{"formula": "GaAl3Au2Rh4Mn2Ti4", "sg": "Fmm2", "case": "-3% uniaxial strain along [010]", "xc": "DFT (PBEsol)", "average volume per atom [A^3/atom]": 14}
{"formula": "Cu2ScLaO4", "sg": "P-3m1", "xc": "DFT (PBEsol)", "average volume per atom [A^3/atom]": 15}
{"formula": "Cu2CeSi2", "sg": "I4/mmm", "case": "at 12 GPa", "xc": "r2SCAN meta-GGA", "average volume per atom [A^3/atom]": 15, "lab value": "Cu2CeSi2 (I4/mmm) at ambient pressure: volume 16.59 Å³/atom (198 K, diffraction)"}
{"formula": "Ag7PrO12", "sg": "Im-3", "case": "+2.25% uniaxial strain along [110]", "xc": "r2SCAN meta-GGA", "average volume per atom [A^3/atom]": 12}
{"formula": "PbSrO3", "sg": "Pm-3m", "xc": "rMS-RPBEl", "average volume per atom [A^3/atom]": 16, "lab value": "PbSrO3 (Pnma): volume 14.54 Å³/atom (diffraction)"}
{"formula": "ordered ZnTe0.75S0.25", "sg": "Amm2", "xc": "r2SCAN meta-GGA", "average volume per atom [A^3/atom]": 27}
{"formula": "Co3Sc6AsP2", "sg": "C2", "case": "at 2.5 GPa", "xc": "DFT (PBEsol)", "average volume per atom [A^3/atom]": 16}
{"formula": "ScP", "sg": "P-6m2", "xc": "DFT (PBEsol)", "average volume per atom [A^3/atom]": 19, "lab value": "ScP (Fm-3m): volume 18.74 Å³/atom (diffraction)"}
{"formula": "LiAlSe2", "sg": "I-42d", "xc": "MACE-MPA-0 (machine-learned potential)", "average volume per atom [A^3/atom]": 24}
{"formula": "C26H34N4", "sg": "P-1", "case": "at 1 GPa", "xc": "r2SCAN+D3(BJ)", "remark": "doubtful: the cell isn't fully relaxed", "average volume per atom [A^3/atom]": 7, "lab value": "C26H34N4 (P-1) at ambient pressure: volume 8.30 Å³/atom (173 K, diffraction)"}
{"formula": "Zn3Hg2S2Te3", "sg": "R3m", "xc": "N12", "average volume per atom [A^3/atom]": 27}
{"formula": "Hf3Nb3Ru4Ir2", "sg": "P4/mmm", "xc": "SevenNet-l3i5 (machine-learned potential)", "average volume per atom [A^3/atom]": 17}
{"formula": "Pd3PuC", "sg": "Pm-3m", "xc": "DFT-LDA", "average volume per atom [A^3/atom]": 15}
{"formula": "SrNiCuSi", "sg": "P63mc", "xc": "MACE-MPA-0 (machine-learned potential)", "average volume per atom [A^3/atom]": 19}
{"formula": "IrSn2", "sg": "Fm-3m", "case": "+0.75% biaxial strain in the (110) plane", "xc": "PET-MAD-S 1.6 (machine-learned potential)", "average volume per atom [A^3/atom]": 22, "lab value": "unstrained IrSn2 (Fm-3m): volume 21.22 Å³/atom (diffraction)"}
{"formula": "In2PtGeO6", "sg": "R3", "xc": "r2SCAN+D3(BJ)", "average volume per atom [A^3/atom]": 12}
{"formula": "HfZrNi2Ge2", "sg": "Pmn21", "xc": "DFT (PBEsol)", "average volume per atom [A^3/atom]": 15}
{"formula": "PbCdF6", "sg": "R-3", "case": "at 6 GPa", "xc": "PET-OMat-S+D3(BJ) (machine-learned potential)", "average volume per atom [A^3/atom]": 14}
{"formula": "CoIr7", "sg": "Fm-3m", "xc": "HSE06 hybrid DFT", "average volume per atom [A^3/atom]": 14}
{"formula": "Si7C5Ge2", "sg": "R3m", "case": "at 4 GPa", "xc": "r2SCAN+rVV10", "average volume per atom [A^3/atom]": 13}
{"formula": "ScAg2O4", "sg": "I41/a", "case": "+1.5% uniaxial strain along [001]", "xc": "PET-MAD-S 1.6 (machine-learned potential)", "average volume per atom [A^3/atom]": 12}
{"formula": "As2TeO6", "sg": "Aea2", "xc": "DFT (PBEsol)", "average volume per atom [A^3/atom]": 13}
{"formula": "ordered PdGe0.5Si0.5", "sg": "P21", "xc": "DFT (PBEsol)", "remark": "doubtful: it relaxed to a cell whose proportions differ from the given one's by over 8%", "average volume per atom [A^3/atom]": 15}
{"formula": "Cu4Ni5Co", "sg": "P4/mmm", "case": "-2.4% uniaxial strain along [100]", "xc": "EAM (force field)", "average volume per atom [A^3/atom]": 11}